r2SCAN+U run on Mn2PdO6 (Pnma, no. 62) finished: formation energy per atom = -1.4 eV atom⁻¹
Boltzmann equation in PET-MAD, on a structure that the potential relaxed and DFT didn't run on AgSbTe2 (P-421m, no. 113), temperature: 300 finished: relative weight of the Wigner coherence term in κ_lat at room temperature (BTE with an ML interatomic potential) = 18.54 %, 4ph share of the total scattering rate of heat-carrying phonons at room temperature (phonon BTE with an ML potential) = 11.5 %, phonon mean free path at which the normalized cumulative κL reaches 0.5 (BTE with an MLFF, T = 300 K) = 14.3 nm, lattice thermal conductivity along the a axis at room temperature from the Boltzmann transport equation with a machine learning interatomic potential = 1.04 W m⁻¹ K⁻¹, MLIP-based phonon thermal conductivity in the b direction at room temperature from Boltzmann transport theory = 1.04 W m⁻¹ K⁻¹, κL,c(300 K) from MLIP + phonon BTE = 0.44 W m⁻¹ K⁻¹ [experiment: AgSbTe2 (Fm-3m): thermal conductivity 0.6 W/(m K) (lattice part, p-type); AgSbTe2 (alloy, Fm-3m): thermal conductivity 0.68 W/(m K) (300 K)]
r2SCAN+U run on Tm2CrSbO7 (Imma, no. 74) finished: volume per atom = 12 Å3/atom
G0W0@r2SCAN run on Be2Si2C3 (P42/nmc, no. 137) finished: calculated spin-orbit-corrected G0W0 minimum direct gap = 2.08 eV, lowest direct bandgap relative to the fundamental bandgap (one-shot GW with spin-orbit interaction) = 0.15 eV
HSE06 run on HgGa2SiAs4 (I-4) finished: calculated smallest valence-to-conduction band separation at the same k-point = 0.69 eV, calculated band gap including spin-orbit coupling = 0.56 eV
DD-r2SCANH with spin-orbit coupling run on NaLiV2Mo2O12 (P1) finished: offset of the lowest direct gap above the band gap computed with DD-r²SCANH = 0.00 eV
r²SCAN run on Bi2O2(SO4) (C2/c, no. 15), (1 0 -1) surface finished: surface energy per unit area = 0.4 J/m²
r²SCAN run on NaTa3N5 (Cmcm, no. 63) finished: magnetic moment = 0.0 μB per atom